First-principles data

Formula & Symmetry & Case & measured & Functional & Remark & Result \\
\hline
Nb3In & Cmmm & - & - & DFT-r2SCAN & - & E_f -0.01 eV per atom \\
LiZn2ScSe4 & I-42m & at 1 GPa & - & SG4 & - & mean clamped-ion dielectric constant 6.423; direction-averaged n(0) 2.534; birefringence n∥ − n⊥ relative to the optic axis 0.070 \\
NbVP & P-62m & - & - & MACE-MPA-0 (machine-learned potential) & - & E_f -0.90 eV per atom \\
MoRu2 & P-6m2 & - & - & DFT-r2SCAN & - & calculated VBM–CBM gap 0.00 eV \\
Al5P3As2 & C2 & - & - & DFT-PBEsol & - & lowest q = 0 optical phonon frequency ν_opt (minus sign if imaginary) 122.9 1/cm; mean clamped-ion dielectric constant 8.789; direction-averaged n(0) 2.965 \\
vacancy-ordered double perovskite cesium hexabromotellurate & - & - & a = 10.916 Å (single crystal, 293 K, single-crystal X-ray diffraction) & DFT-r2SCAN & - & unit cell dimension a 11.06 Å; density 4.284 g/cc; mean nearest-neighbor separation 2.986 Å \\
MgCdHgS3 & Cm & - & - & DFT-r2SCAN & - & shear sound speed (polycrystalline) 1.895 km s⁻¹; elastic Debye temperature θD 218.5 K \\
TaMoCo2 & Cmmm & - & - & r2SCAN-L & - & volume 13.4 A^3/atom \\
HfCu2Zn & P4/mmm & - & - & OFR2 & - & volume 14.7 A^3/atom \\
A15 niobium-germanium & - & -0.75% uniaxial deformation along [110] & - & SevenNet-l3i5 (machine-learned potential) & - & strain energy 0.541 meV atom⁻¹; σ (uniaxial, tension positive) -1.339 GPa \\
In2Ga2N3As & P3m1 & - & - & DFT-r2SCAN & - & lowest q = 0 optical phonon frequency ν_opt (minus sign if imaginary) 50.08 1/cm \\
Hf2Pd & I4/mmm & - & - & DFT-PBEsol & - & K0 150 GPa \\
Ga4CO4 & Cmc2_1 & - & - & DFT-r2SCAN & - & mean clamped-ion dielectric constant 3.799; direction-averaged n(0) 1.949 \\
Ni2CuIn3 & P-3m1 & - & - & HSE12s & - & volume 15.6 A^3/atom \\
BiSbTe3 & Pmn2_1 & - & - & HSE06+D3(BJ) & - & calculated VBM–CBM gap 0.79 eV \\
KFePb2O6 & R3 & - & - & DFT (LDA) & not the ground state; doubtful: it relaxed to a cell whose proportions differ from the given one's by over 8% & E_f -1.46 eV per atom \\